Crystal  Space group  Case  Method  Volume [Å³ per atom]  experiment
Hf3Zr5N8  P3m1  -  DFT-LDA  11.4  -
GaBNP  No. 156  P = 15 GPa  GGA-PBE  11.1  -
MnCrC2O6  R-3  -  GGA-PBE  10.2  -
CdZn$_5$O$_6$  No. 156  P = 8 GPa  PET-OMat-S (machine-learned potential)  12.3  -
TaZn3  Pm-3m  -  vdW-DF2  15.9  -
paraelectric LiNbO3  R-3c  -1.5% biaxial strain in the (0001) plane  SevenNet-0 (machine-learned potential)  11.0  unstrained LiNbO3 (R-3c): volume 10.29 Å³/atom (diffraction)
YAl$_3$N$_4$  No. 156  -  SevenNet-0 (machine-learned potential)  12.4  -
Sn3S2Se  C2/c  -  GGA-PBE  25.8  -
HfSnO$_4$  No. 51  (100) in-plane biaxial strain of -1.5%  GGA-PBEsol  19.9  -
Zn$_2$SeTe  No. 160  -  DFT-LDA  25.0  -
CdGe$_2$SiTe$_5$  No. 156  -  rev-vdW-DF2  27.1  -
SrAg$_2$ZrSn$_2$  No. 160  (0001) in-plane biaxial strain of -1.6%  AM05  24.9  -